- FeIrPt6 (I4/mmm): r2SCAN atomic volume 14.9 A^3/atom
- K3Na2AuO2Te (No. 115), under biaxial strain of +1% in the (001) plane: r2SCAN+D4 atomic volume 26.9 A^3/atom
- Fe2Co4Si3Ge (Pmm2), -1% uniaxial strain along [001]: PBEsol atomic volume 11.7 A^3/atom
- LaAu5 (No. 191): PET-OMat-S (machine-learned potential) atomic volume 21.5 A^3/atom
- BaLa4Y4 (No. 139): vdW-DF3-opt2 atomic volume 35.0 A^3/atom
- Mo3RuIrPt (Amm2), at 12 GPa: PBEsol atomic volume 14.1 A^3/atom
- RuNiCu5Al (No. 25): PBEsol atomic volume 11.8 A^3/atom
- Li2SrCaMg2Si2N6 (C2): PBEsol atomic volume 11.9 A^3/atom
- ZrW2CrN2 (No. 99): OFR2 atomic volume 11.9 A^3/atom
- Sr2CoH5 (No. 107): r2SCAN atomic volume 12.8 A^3/atom
- C32H34N2O2S2 (No. 2): PBEsol+D3(BJ) (remark: doubtful: the cell isn't fully relaxed) atomic volume 8.5 A^3/atom; vs lab value: volume = 9.44 Å³/atom (173 K, diffraction)
- Hg4Se3Te (No. 160): r2SCAN atomic volume 31.1 A^3/atom
- Ti2V2Si2C (No. 8), at 12 GPa: PBEsol atomic volume 12.2 A^3/atom
- Rb5AgO2Te (P4/mmm): MACE-MPA-0 (machine-learned potential) atomic volume 34.8 A^3/atom
- magnesium boron nitride (No. 123), under biaxial strain of -0.75% in the (100) plane: HSE06 atomic volume 10.5 A^3/atom; vs lab value: unstrained Mg3BN3 (P63/mmc): volume = 12.46 Å³/atom (diffraction)
- PtRhNiAl3 (No. 99), uniaxial [110] strain of +2.4%: r2SCAN+rVV10 atomic volume 13.1 A^3/atom
- Cs2LiVI6 (P-3m1), +3% uniaxial strain along [0001]: SevenNet-0 (machine-learned potential) atomic volume 42.4 A^3/atom
- CZTS (No. 82), uniaxial [110] strain of -3.6%: r2SCAN atomic volume 19.5 A^3/atom; vs lab value: unstrained Cu2ZnSnS4 (I-4): volume = 20.02 Å³/atom (293 K, diffraction)
- Mg7Bi2 (P-31m): r2SCAN atomic volume 24.6 A^3/atom
- GaB2As3 (No. 186), under biaxial strain of -1% in the (0001) plane: r2SCAN atomic volume 16.2 A^3/atom
- Pt3Al (Pm-3m), +2% biaxial strain in the (111) plane: r2SCAN atomic volume 15.1 A^3/atom
- CaIn2SiO6 (No. 9), under biaxial strain of -3.6% in the (001) plane: PET-OMAD-S (machine-learned potential) atomic volume 12.4 A^3/atom
- CaSnF6 (No. 225): r2SCAN atomic volume 18.8 A^3/atom
- CoNiAl2 (No. 123): r2SCAN atomic volume 11.5 A^3/atom
- C18H12P4 (P-1): HSE06+D3 atomic volume 13.2 A^3/atom
- Mo4Mn5CrCo2 (No. 12): SevenNet-l3i5 (machine-learned potential) atomic volume 12.5 A^3/atom
- Zr4Ni5Ag3Sn4 (P-43m): PBEsol atomic volume 16.6 A^3/atom
- orthorhombic dichromium boride, under biaxial strain of +2.4% in the (001) plane: SevenNet-l3i5 (machine-learned potential) atomic volume 9.7 A^3/atom; vs lab value: unstrained Cr2B (I4/mcm): volume = 9.67 Å³/atom (diffraction)
- MnFe11Pt2Pd2 (No. 38), under biaxial strain of -0.8% in the (100) plane: PBEsol atomic volume 12.4 A^3/atom
- RhSbS (No. 31), uniaxial [100] strain of -0.75%: PBEsol atomic volume 18.7 A^3/atom
- Cu4P6N12O (No. 217): MACE-MPA-0 (machine-learned potential) atomic volume 11.2 A^3/atom
- niobium oxide diiodide (No. 12): rev-vdW-DF2 atomic volume 27.0 A^3/atom